Computed values

## magnesium nickel oxide (MgNi₂O₃) (Cmmm, No. 65)
SCAN+rVV10 results
average DOS within approximately ±0.2 eV of the Fermi level: 0.249 states/eV per atom
spin polarization around the Fermi energy: 5.05 %
highest spin magnetic moment among all atomic sites: 0.760 Bohr magnetons

## Ni₂AgSbTe₄ (I4̄2m, No. 121)
DFT-PBEsol results
mean atomic volume: 27.3 A^3/atom

## MgPbAsO₄F (C2/c, No. 15)
DFT-r2SCAN results
electron effective mass: 0.97 m_0

## Sc₂CS (R3̄m, No. 166)
PET-MAD-S 1.6 (machine-learned potential) results
formation energy from the elements: -1.60 eV per atom

## cadmium mercury zinc sulfide (Cd₃Hg₂Zn₃S₈) (P3m1, No. 156)
PET-OMat-S (machine-learned potential) results
mean atomic volume: 24.1 A^3/atom

## gallium antimonate (GaSbO₄) (Pnc2, No. 30)
PET-OMat-S (machine-learned potential) results
frequency of the lowest Γ-point optical mode (negative values denote imaginary frequencies): 149.1 1/cm

## C₄H₇N₃Te₂ (P2₁/c, No. 14)
HSE06+D3 results
remark: doubtful: the cells may differ in a second way, such as a distortion that only some of them made, so their differences needn't come from the stated change
electron effective mass: 0.35 m_0

## lithium magnesium tin telluride (Li₂MgSnTe₄) (I4̄, No. 82)
DFT-PBEsol results
remark: without LO-TO splitting
highest optical phonon frequency at Γ: 332 1/cm

## WHf₂Se₃Te₃ (P3m1, No. 156)
r2SCAN+rVV10 results
ρ: 8.181 g/cc
mean NN distance: 2.711 Å
unit-cell parameter a: 3.724 Å
average W-site bond length (6 nearest neighbors): 2.758 Å

## SrPtF6 (Fm-3m), +3% biaxial strain in the (001) plane
DFT-PBEsol results
remark: doubtful
electron effective mass: 1.69 m_0

## Pb₃SiO₅ (I4/mcm, No. 140), in the Ba₃SiO₅ lattice
DFT-PBEsol results
calculated E_g: 1.73 eV

## intermetallic MgZrNi (P6̄2m, No. 189)
DFT-r2SCAN results
C33: 127.5 GPa
C44: 53.44 GPa
Poisson's ratio (Voigt–Reuss–Hill average): 0.368
longitudinal wave velocity of the polycrystalline aggregate: 5.148 km/s
shear sound speed (polycrystalline): 2.354 km/s
Debye temperature (elastic): 305.9 K

## BaCu2O2 (I41/amd), +2% biaxial strain in the (001) plane
DFT-PBEsol results
strain energy: 2.402 meV atom⁻¹

## CeIrAl4Sn2 (P4/mmm)
DFT-r2SCAN results
spin polarization around the Fermi energy: 48.21 %
highest spin magnetic moment among all atomic sites: 1.091 Bohr magnetons

## Al₇As₄Sb₃ (R3, No. 146), +2.4% axial strain in the [0001] direction
DFT-r2SCAN results
mean atomic volume: 25.9 A^3/atom

## tin platinum selenide (SnPt₃Se₈) (C2/m, No. 12), strained +3.38% in shear between [010] and [100]
r2SCAN+D3(BJ) results
mean NN distance: 2.529 Å
shortest Se–neighbor distance in the first coordination shell: 2.515 Å
maximum first-shell Se–neighbour separation r_max: 2.694 Å

## NpPt (Cmcm), +1% biaxial strain in the (001) plane
PET-OMat-S (machine-learned potential) results
strain energy: 0.842 meV atom⁻¹
average in-plane stress (tensile positive): 0.545 GPa

## CCl2F3I (Cmce), -2.4% uniaxial strain along [001]
r2SCAN+D3(BJ) results
unit-cell parameter a: 6.964 Å
b-axis length: 8.060 Å
unit-cell parameter c: 20.83 Å
ρ: 3.032 g/cc
mean NN distance: 1.783 Å
shortest F–neighbor distance in the first coordination shell: 1.311 Å

## Cs2Na2Mg4Sb3As (I4mm)
DFT-HSE06 results
C13: 9.64 GPa
C33: 20.45 GPa
C44: 3.74 GPa
Poisson's ratio (Voigt–Reuss–Hill average): 0.282
longitudinal wave velocity of the polycrystalline aggregate: 2.906 km/s
shear sound speed (polycrystalline): 1.602 km/s

## MgTaCu4 (F-43m), +1.5% biaxial strain in the (001) plane
optB88-vdW results
average DOS within approximately ±0.2 eV of the Fermi level: 0.733 states/eV per atom

## C₂₆H₁₆O₂ (P2₁/c, No. 14)
rVV10 results
remark: doubtful: the cell isn't fully relaxed
mean atomic volume: 9.6 A^3/atom
lab value: volume = 10.26 Å³/atom (296 K, diffraction)

## Rb3MnH6 (Fm-3m)
PBEsol+DMFT results
highest long-lived on-site d-electron moment in the paramagnetic (PM) phase: 2.247 Bohr magnetons
largest instantaneous d-electron local moment: 2.527 Bohr magnetons

## ZnCd₂Se₂Te (I4̄m2, No. 119)
Stillinger-Weber (force field) results
C44: 27.52 GPa
Poisson's ratio (Voigt–Reuss–Hill average): 0.300
longitudinal wave velocity of the polycrystalline aggregate: 3.820 km/s
shear sound speed (polycrystalline): 2.042 km/s
Debye temperature (elastic): 224.2 K

## KRbC₂O₂ (Cmcm, No. 63), +3% axial strain in the [010] direction
DFT-r2SCAN results
remark: doubtful
direction-averaged hole mass m_h (harmonic mean): 2.729 m_0

## intermetallic NbMoGa₆ (P4/mmm, No. 123)
DFT-PBEsol results
mean atomic volume: 15.1 A^3/atom

## CaPbCu4O6 (Pmm2)
PBEsol+DMFT results
highest long-lived on-site d-electron moment in the paramagnetic (PM) phase: 0.821 Bohr magnetons
largest instantaneous d-electron local moment: 0.936 Bohr magnetons

## intermetallic TaNb₂W₄Ru (R3̄m, No. 166)
DFT-HSE06 results
remark: without LO-TO splitting
highest optical phonon frequency at Γ: 248 1/cm

## lutetium zinc germanide (Lu₂ZnGe₂) (Immm, No. 71)
DFT-r2SCAN results
Debye temperature (elastic): 275.3 K

## intermetallic Co₇Al₂ (P3̄m1, No. 164), spin-unpolarized
DFT-PBEsol results
calculated E_g: 0.00 eV

## intermetallic Mn₃Co₅Pt₂ (P3m1, No. 156)
DFT-PBEsol results
remark: doubtful
ρ: 12.36 g/cc
mean NN distance: 2.442 Å
unit-cell parameter a: 2.564 Å
unit-cell parameter c: 20.05 Å
average Pt-site bond length (12 nearest neighbors): 2.598 Å

## ε-iron monosilicide (P2₁3, No. 198)
N12 results
mean atomic volume: 10.9 A^3/atom

## InAl2N2Sb (Cm)
DFT-r2SCAN results
ρ: 4.833 g/cc
mean NN distance: 2.042 Å
unit-cell parameter a: 11.05 Å
b-axis length: 3.278 Å
unit-cell parameter c: 6.358 Å
angle β between the conventional lattice vectors a and c: 108.0 degrees